DFT results

[LDA] sinoite (disilicon dinitride oxide): computed widest gap in the density of states around EF = 4.966 eV, computed E_LUMO − E_HOMO = 4.966 eV
[HSE06@PBE] triclinic MgZnAl4O8 in P1, triclinic, indium at the aluminum position (In_Al) (site 4 of 4), 1 of 8 replaced: computed widest gap in the density of states around EF = 4.631 eV, computed E_LUMO − E_HOMO = 4.631 eV
[revPBE] Pb2SSe in R-3m, neutral Pb vacancy, 28-atom cell: computed widest gap in the density of states around EF = 0.652 eV, computed E_LUMO − E_HOMO = 0.000 eV; vs experimental value: undoped PbS0.5Se0.5 (alloy, Fm-3m): band gap 0.33 eV (300 K)
[HSE06] ordered HfS1.5Se0.5, atomically thin sheet: computed widest gap in the density of states around EF = 1.768 eV, computed E_LUMO − E_HOMO = 1.768 eV